DFT results

Task: estimate the MACE-MPA-0 (machine-learned potential) result for YNi<sub>5</sub> intermetallic (No. 191) ((0001) in-plane biaxial strain of +3%).
Answer: cell volume per atom 14.2 Å^3/atom
In experiments on unstrained YNi5 (P6/mmm), the volume is 13.65 Å³/atom (diffraction).

Task: estimate the PBE result for AsBrNa<sub>4</sub> (No. 139) ((001) in-plane biaxial strain of -2%).
Answer: lowest zone-center optical phonon frequency (negative if imaginary) 10.80 cm-1

Task: estimate the PBE result for ordered KMnP<sub>0.5</sub>As<sub>0.5</sub> (No. 99).
Answer: N(E) within ~0.2 eV of E<sub>F</sub> 0.347 states/eV per atom and largest on-site spin moment 3.293 Bohr magnetons

Q: What does PBE+D3(BJ) give for ice VIII (H<sub>2</sub>O) (No. 141)?
A: The ΔE (vs. C2221 phase) is 7.00 meV atom⁻¹.

Q: What does PBEsol give for calcite-type BInO<sub>3</sub> ((0001) in-plane biaxial strain of -0.5%) (remark: without LO-TO splitting)?
A: The maximum zone-center phonon frequency (no LO-TO splitting) is 1229 cm-1.

Q: What does PBE give for AsBiGaIn (No. 160)?
A: The lowest zone-center optical phonon frequency (negative if imaginary) is 35.07 cm-1.

Task: estimate the PBE+D3(BJ) result for ordered InTe<sub>0.125</sub>S<sub>0.125</sub>Se<sub>0.75</sub> (No. 8) ((100) in-plane biaxial strain of +1.6%).
Answer: E<sub>strained</sub> − E<sub>unstrained</sub> 3.254 meV atom⁻¹ and avg. in-plane stress (+ = tension) 1.067 GPa

Task: estimate the PBE result for yttrium lutetium oxide (YLuO<sub>3</sub>) (No. 156) ((11-20) in-plane biaxial strain of -1%).
Answer: out-of-plane strain normal to (11-20) 0.976 %

Q: What does PBEsol give for a two-dimensional crystal of platinum zirconium titanium sulfide (PtZrTiS<sub>6</sub>)?
A: The electron effective mass is 1.40 m0.

Q: What does PBE give for indium tungsten oxide (In<sub>2</sub>WO<sub>6</sub>) (No. 136) ((001) in-plane biaxial strain of -1%)?
A: The E<sub>strained</sub> − E<sub>unstrained</sub> is 2.249 meV atom⁻¹ and the avg. in-plane stress (+ = tension) is -2.877 GPa.

Task: estimate the PBE result for C<sub>2</sub>SiZr (No. 160) ([0001] axis strained uniaxially by -0.8%).
Answer: cell volume per atom 13.3 Å^3/atom

Q: What does vdW-DF-C09 give for NiFe intermetallic (No. 12)?
A: The N(E) within ~0.2 eV of E<sub>F</sub> is 0.878 states/eV per atom, the avg. Fermi velocity v<sub>F</sub> is 3.017 10⁵ m/s, the spin polarization near the Fermi level is -61.68 % and the largest on-site spin moment is 2.590 Bohr magnetons.
In the lab, Fe0.5Ni0.5 (alloy, Fm-3m) shows an ordered moment of 2.54 μB (single crystal, for Fe, 300 K, disordered, neutron scattering).